Calculations on MnO₄V₂ in I4₁/a (start: HSE06) with G₀W₀@HSE06 yield a band gap by G0W0 from HSE06 of 3.07 eV, a least direct gap within one spin by G0W0 from HSE06 of 3.11 eV, a splitting of the conduction edge between the spins by G0W0 from HSE06 of 0.17 eV and a splitting of the valence edge between the spins by G0W0 from HSE06 of 0.95 eV.
With r2SCAN meta-GGA, we obtain for Hf₂N₇Ta₆ in Fm3̄m a formation energy of -1.3 eV per atom.
With r2SCAN meta-GGA, we obtain for Fe₁₃GePr₆ in I4/mcm a volume of 19 Å³ per atom.
With HSE06 hybrid DFT, we obtain for Cu₂Se₄TiZn in I4̄ a computed least direct gap of 1.97 eV.
Calculations on V3CAs in Pnma with DFT-LDA yield a formation energy of -0.6 eV per atom.
In the lab, BiBrO2Pb (alloy, I4/mmm) shows a band gap of 2.47 eV (optical absorption edge). With HSE06 hybrid DFT, we obtain for BiBrO₂Pb in Cmcm a computed least direct gap of 3.06 eV.
Calculations on InNSm₃ in Pm3̄m with r2SCAN meta-GGA yield a density of 7.98 g/cm³, an energy above competing phases of -115 meV/atom and a states at Fermi level of 0.36 per eV per atom.
Calculations on As₃CsFe₂Zn₂ in P4mm with r2SCAN meta-GGA yield a magnetic moment of 0.0 μB per atom.
Calculations on EuMn₂Sb₂ in P3̄m1 with r2SCAN meta-GGA (remark: the magnetic order is undecided) yield a magnetic moment of 1.4 μB per atom.
Calculations on CaLi₂Se₄Si in I4̄2m with r2SCAN+rVV10 yield a computed band gap of 2.2 eV.
With r2SCAN meta-GGA, we obtain for C₂Mg₂Ti in P3̄m1 a density of 2.96 g/cm³, an energy above competing phases of 356 meV/atom, a cohesive energy of 4.70 eV/atom and a states at Fermi level of 0.30 per eV per atom.
As measured, NbNi3 (Pmmn) has a formation enthalpy of -130 kJ/mol (give or take 0.049, by calorimetry). Calculations on D022 NbNi₃ (nonmagnetic calculation) with r2SCAN meta-GGA yield a formation energy of -0.3 eV per atom.